First-principles data

AgH6InRu [P312] was studied in HSE06 (remark: doubtful: the cell is unstable against strain in DFT), where its second-order elastic constant C11 equals 151.4 GPa, its second-order elastic constant C12 equals 92.20 GPa, its second-order elastic constant C13 equals 26.21 GPa, its second-order elastic constant C33 equals 71.76 GPa and its second-order elastic constant C44 equals -6.92 GPa. Co2La2O3S2 [I4/mmm] was studied in PET-OMat-S (machine-learned potential) (remark: not the ground state), where its second-order elastic constant C44 equals 34.84 GPa, its Poisson's ratio νH in the Hill approximation equals 0.276, its polycrystalline P-wave velocity equals 4.907 km/s, its transverse elastic wave velocity in the polycrystal equals 2.729 km/s and its elastic Debye temperature θD equals 356.7 K. Hg6SSe5 [C2] was studied in GW (G₀W₀@r2SCAN), where its calculated bandgap energy equals 1.73 eV. Al2SiZr [I4/mmm] was studied in r2SCAN, where its elastic Debye temperature θD equals 564.9 K. Within PBEsol, GaN (sheared by +4.5% between the [11-20] and [1-100] axes) (remark: without LO-TO splitting) is found to have a highest Γ-point phonon frequency of 678 cm^-1. Experimentally, unstrained GaN (P63mc) has a highest zone-centre phonon of 692 cm⁻¹ (300 K, inelastic x-ray scattering). Within HSE06, AuH2Li [R-3m] (uniaxially strained by -1% along [11-20]) is found to have a calculated smallest valence-to-conduction band gap at the same k-point of 1.179 eV, an E_strain of 0.159 meV atom⁻¹ and a uniaxial stress (tension positive) of -0.469 GPa. Al3Ru [C2/c] was studied in r2SCAN, where its average distance from the Ru site to its 12 nearest neighbors equals 2.722 Å. CaGa3La2 [P4/mmm] was studied in BEEF-vdW, where its density of states within about 0.2 eV of the Fermi energy equals 0.811 states/eV per atom. Within PBEsol, CdMg2O5Zn2 [Imm2] is found to have a calculated smallest valence-to-conduction band gap at the same k-point of 1.002 eV. Ti2Pt2TlSb [I-42d] was studied in PBEsol, where its calculated smallest valence-to-conduction band gap at the same k-point equals 0.724 eV. Within PBEsol, LaCu2SiAs [I4mm] is found to have a ρλ product along [001] of 24.35 10⁻¹⁶ Ω m². Within HSE06, NiAs-type CuSn is found to have a volume per atom of 18.9 Å³ per atom. In experiments on CuSn (P63/mmc), the volume is 19.33 Å³/atom (diffraction).